Calculations on Eu2HIF2 (P-3m1) with r2SCAN yield a maximum on-site magnetic moment of 6.75 μ_B, a saturation magnetic polarisation J_s of 1.36 T and a magnetic energy difference ΔE = E_other − E_FM (lowest-energy other order) of 1 meV per magnetic atom.

With HSE06, we obtain for Ac2GeI2 (R-3m) a calculated E_g (direct) of 0.87 eV.

Calculations on Mg3AsP (P-3m1) with r2SCAN yield an enthalpy of formation of -0.77 eV per atom.

Calculations on Ir3Pa3Sb4 (I-43d) with r2SCAN yield a volume per atom of 22.4 Å³/atom.

With r2SCAN, we obtain for Ca4LiGe2Si (I4/mcm) an enthalpy of formation of -0.57 eV per atom.

In the lab, WPbO4 (I41/a) shows an optical gap of 4.3 eV (exciton peak from polarized reflectivity). Calculations on tetragonal WPbO4 (start: r²SCAN) with G0W0 from r2SCAN yield a smallest vertical quasi-particle gap at the G₀W₀ level with an r²SCAN reference of 5.18 eV and a r2SCAN-based G0W0 direct–fundamental gap difference of 0.09 eV.

Calculations on Fe2OF4 (C2/m) with r2SCAN+U yield a net magnetization of 0.00 μ_B/atom.

Calculations on CaSr3O4 (Cmmm) with AFQMC on cohesion (with the RPA's size correction) yield an atomisation energy per atom calculated with AFQMC of 5.27 eV per atom and a relative correlation contribution to the cohesive energy of 36 %.

Calculations on TaRbO3 (R3m) with r2SCANh yield a net magnetization of 0.00 μ_B/atom.

With r2SCAN+rVV10, we obtain for Sn3Bi2Sr2I10 (R-3m) a net magnetization of 0.00 μ_B/atom.

With r2SCANh, we obtain for Sr3N6C2 (P-1) a volume per atom of 15.9 Å³/atom.

Calculations on FeCl2F (Cc) with r2SCAN+U+rVV10 yield a volume per atom of 18.3 Å³/atom.

With r2SCAN, we obtain for RbSiON (Iba2) a modulus of elasticity in shear of 44 GPa and a Young's modulus E of 108 GPa.

Calculations on Pt2NiFe (P4/mmm) with r2SCAN yield a volume per atom of 13.5 Å³/atom.

Calculations on Ti2DyNaO6 (Imm2) with r2SCAN yield an enthalpy of formation of -3.32 eV per atom.

Calculations on Ir3Hf5B (P63/mcm) with r2SCAN yield a net magnetization of 0.00 μ_B/atom.

With r2SCAN+U+rVV10, we obtain for FeOHCl (Cmc21) a calculated E_g (direct) of 2.81 eV.

With r2SCAN, we obtain for Os3LuB2 (P6/mmm) a modulus of elasticity in shear of 138 GPa and a Young's modulus E of 355 GPa.

With r2SCAN, we obtain for TaLu3O7 (C2221) a mass per unit volume of 9.68 g cm⁻³ and a cohesion energy of 7.37 eV per atom.

With r2SCAN, we obtain for Ni5O6 (C2/m) a maximum on-site magnetic moment of 1.56 μ_B, a saturation magnetic polarisation J_s of 0.00 T and a magnetic energy difference ΔE = E_other − E_FM (lowest-energy other order) of -89 meV per magnetic atom.

With PBE, we obtain for CeCoSi (P4/nmm) a bulk modulus B of 78 GPa.

With r2SCAN+D4, we obtain for BiF5 (P4/nbm) a calculated bandgap energy of 0.00 eV.

Calculations on V2Ti4Mg3N9 (I41/a) with r2SCAN yield a mass per unit volume of 4.79 g cm⁻³, an energy relative to competing phases of 17 meV per atom, a cohesion energy of 5.79 eV per atom and a N(E_F) of 0.15 per eV per atom.

Calculations on V3Ti3Sb2 (R32) with PBE yield a net magnetization of 0.00 μ_B/atom.